Computed values

| formula | symmetry | system | method | theoretical band gap Eg [eV] | experiment |
|---|---|---|---|---|---|
| M'-yttrium tantalate | #13 | - | DFT-r2SCAN | 4.5 | optical gap 5.1 eV (at an unstated temperature, from absorption and luminescence, on a powder) |
| Sr2FeH6 | Fm-3m | - | DFT-HSE06 | 3.7 | - |
| rhombohedral BiLi₂NbO₆(11-20) | #148 | thickness t = 5.3 Å | HSE06@PBE | 2.5 | - |
| Pb5S4Se | I4/mmm | (110) surface, 5.9 Å film | DFT (LDA) | 1.2 | - |
| monoclinic HfSe₆TiZr | #8 | - | DFT (LDA) | 0.0 | - |
| tetragonal ordered GaP₀.₅As₀.₅(100) | #115 | thickness t = 5.9 Å | HSE06@PBE | 0.8 | bulk GaP0.5As0.5 (alloy, F-43m): band gap 2.0 eV (300 K) |
| monoclinic ordered Ta₀.₅Nb₀.₅N | #7 | - | DFT-HSE06 | 1.0 | - |
| orthorhombic BNi₅Si₂Ti | #38 | - | DFT-PBEsol | 0.0 | - |